formula, space group, system, functional, mean atomic volume [A^3/atom], observed
MgPtH6, No. 148, -, r²SCAN, 9, -
TlCuSb2Te4, Cmc21, -, r2SCAN+rVV10, 31, -
Li2Ti2O5, No. 74, spin polarisation off, r²SCAN, 11, -
RbPt2S3, No. 164, -, r²SCAN, 25, -
LiAl(SO4)2, No. 5, -, r²SCAN, 15, -
GaAlP2, No. 31, -, r2SCANh, 21, -
Zr3Fe3BeGe2, No. 189, -, GGA-PBE, 15, -
TlYTe2, No. 166, -, r2SCAN+rVV10, 34, -
LiCa2FeN2, P42/mcm, -, HSE, 16, -
Lu(OH)2Cl, No. 62, -, r2SCAN+D4, 11, "volume 11.40 Å³/atom (140 K, diffraction)"
LaMnO3, C2/c, -, r2SCAN+U+rVV10, 12, LaMnO3 (Pnma): volume 12.12 Å³/atom (diffraction)
BeNiMnO4, No. 91, -, r2SCAN+U, 9, -
PrNi4Cd, No. 216, -, r²SCAN, 15, -
Dy2SeS2, No. 164, -, r²SCAN, 24, -
K2Pt3Sb, No. 2, -, r2SCAN+rVV10, 25, -
TlBa4Cu3O8, No. 128, -, r²SCAN, 17, -
ThPt, No. 62, -, GGA-PBE, 25, -
BeWO4, P-1, -, HSE, 11, -
LaPt5, No. 191, -, GGA-PBE, 19, volume 18.42 Å³/atom (diffraction)
CoFe3O6, No. 8, -, HSE, 10, -
LaAuGa3, I4mm, -, r²SCAN, 21, -
Np2Ir3In, No. 194, -, r²SCAN, 19, -
InSnCl3, No. 186, -, r²SCAN, 49, -
RbAgC2, P4/mmm, -, r²SCAN, 27, -